Calculated properties

PBE+D3 predicts that rhombohedral Mg₂O₅Zn₃ [No. 160] has a ΔH_f of -1.95 eV/atom.
MS2 gives Ga3PAsSb [P3m1] (remark: doubtful: it includes the strain energy of another functional's geometry) a ΔH_f of -0.24 eV/atom.
DFT (PBE) gives the (10-10) surface of hexagonal YPdAl [P-62m] (12.4 Å film) a surface energy σ of 1.37 J m⁻².
r2SCAN meta-GGA gives the orthorhombic perovskite sodium tantalate (001) surface [No. 62] (10.9 Å film) an ionisation energy of 6.63 eV.
r2SCAN+D3(BJ) predicts that the rhombohedral Al₄AsP₂Sb (112̄0) surface [No. 160] (4.1 Å film) (remark: doubtful: it includes the strain energy of another functional's geometry) has a surface energy σ of 0.74 J m⁻².
r2SCAN meta-GGA predicts that the orthorhombic tin monosulfide (010) surface [No. 62] (8.0 Å film) has a conduction band minimum below the vacuum level of 3.95 eV. When SnS (Pnma) is measured, the electron affinity is 3.65 eV (single crystal, 300 K, XPS and IPES).
DFT (PBEsol) predicts that LiNbO3-type magnesium metasilicate has a harmonic average of the effective mass of holes over crystal directions of 1.764 mₑ, a Voigt–Reuss–Hill shear modulus of 149.3 GPa, a VRH Young's modulus of 369.2 GPa, a single-crystal elastic constant C11 of 475.4 GPa, a single-crystal elastic constant C12 of 158.9 GPa and a single-crystal elastic constant C13 of 117.1 GPa. In experiments on MgSiO3 (orthorhombic perovskite (Pbnm), Pnma), the shear modulus is 175 GPa (300 K, Brillouin light scattering). In experiments on MgSiO3 (phase not stated), the Young's modulus is 90 GPa (ceramic).
DFT (PBE) predicts that the trigonal AuInNiSn (112̄0) surface [No. 156] (4.1 Å film) (remark: doubtful: it includes the strain energy of another functional's geometry) has a surface energy σ of 0.79 J m⁻².
HSE06 hybrid DFT gives a two-dimensional structure of trigonal Ge₂Sc₂Se₅ [No. 164] (2 layers) an ionisation energy of 6.30 eV.
DFT (PBEsol) gives cubic rhenium trioxide an electronic DOS in a window of about ±0.4 eV centered on the Fermi energy of 0.217 states/eV per atom.
r2SCAN+rVV10 gives a two-dimensional structure of monoclinic NbS₄W [No. 8] (1 layer) a WF of 6.06 eV.
HSE06 hybrid DFT predicts that a C dopant on a P site (C_P) in monoclinic HLi₄P [No. 15] (1 in 4) (remark: doubtful) has a calculated largest eigenvalue gap in the neighborhood of the Fermi level of 1.189 eV.
rev-vdW-DF2 predicts that a neutral Mo vacancy (V_Mo) (next to 3 S and 3 Te) in trigonal MoS₂Te₂W [No. 156] (36-atom cell, from the pure elements) has a formation energy E_f of 3.73 eV.
AM05 predicts that hexagonal GeMnPd [No. 189] has a net magnetization of 1.11 μB per atom. In experiments on it, the saturation moment per atom is 1.167 μB (powder, 6 K, saturation magnetization).
MACE-MPA-0 (machine-learned potential) gives the (001) surface of TaGaAs [C2] (18.0 Å film) a surface energy σ of 1.22 J m⁻².
MACE-MPA-0 (machine-learned potential) gives monoclinic NNbO [No. 12] a volume per atom of 14.2 Å3/atom. As measured, NNbO (P21/c) has a volume of 10.65 Å³/atom (diffraction).
DFT (PBEsol) predicts that orthorhombic Co₈NbTi₂W [No. 25] has an electronic DOS in a window of about ±0.4 eV centered on the Fermi energy of 1.480 states/eV per atom, a degree of spin polarisation around E_F of -8.23 % and a largest local spin magnetic moment μ_spin of 0.328 μ_B.
GFN1-xTB (tight binding) predicts that cubic Ge₃Si₅ [No. 215] has a Voigt–Reuss–Hill shear modulus of 41.03 GPa, a VRH Young's modulus of 104.9 GPa, a mixing enthalpy (reference states: Si and Ge, both in space group Fd3̄m) of -67.08 meV/atom, a VRH Poisson's ratio of 0.279, an empirically predicted hardness H_V of 6.195 GPa and a longitudinal wave speed c_L in a polycrystal of 6.408 km s⁻¹.
DFT (PBEsol) gives an In dopant on a Sn site (In_Sn) (site 2 of 3) in orthorhombic Si₅Sn₃ [No. 38] (1 in 12) a ΔE_sub of 0.20 eV.
HSE06 hybrid DFT predicts that a two-dimensional structure of monoclinic Bi₃SbTe₆ [No. 6] (2 layers) has an ionisation energy of 5.11 eV.
DFT (PBE) gives Al4SbPAs2 [Pm] an empirically predicted hardness H_V of 5.511 GPa, a longitudinal wave speed c_L in a polycrystal of 5.682 km s⁻¹, a polycrystalline transverse sound velocity of 3.230 km s⁻¹ and a θ_D from the mean sound velocity of 368.8 K.
vdW-DF-cx predicts that a sheet of PbBrI [R3m] (1 layer) has a cleavage energy of 0.25 J m⁻².
DFT (PBEsol) gives the anatase titanium dioxide (110) surface [No. 141] (6.7 Å film) a calculated electronic band gap of 2.23 eV. In the lab, bulk TiO2 (anatase, I41/amd) shows a band gap of 3.2 eV.
DFT (PBEsol) predicts that the (001) surface of rutile WO2 [P42/mnm] (6.8 Å film) has a WF of 4.14 eV. Measurements on WO2 (P21/c) find a work function of 4.95 eV.